Formula & Space group & System & Functional & Result & lab value \\
\hline
orthorhombic BiSbO$_{4}$ & #65 & -1.6% biaxial strain parallel to (001) & MACE-MPA-0 (machine-learned potential) & mean atomic volume 14.5 Å3/atom & unstrained BiSbO4 (C2/c): volume = 12.86 Å³/atom (293 K, diffraction) \\
hexagonal Bi$_{2}$SnPb & #187 & - & PET-MAD-S 1.6 (machine-learned potential) & mean atomic volume 40.0 Å3/atom & - \\
Cs3KMn2F12 & P-4m2 & - & PBE+U & largest on-site spin moment 2.970 Bohr magnetons & - \\
tetragonal Co$_{2}$CsAs$_{2}$ & #139 & - & r2SCAN meta-GGA & mean atomic volume 21.5 Å3/atom & - \\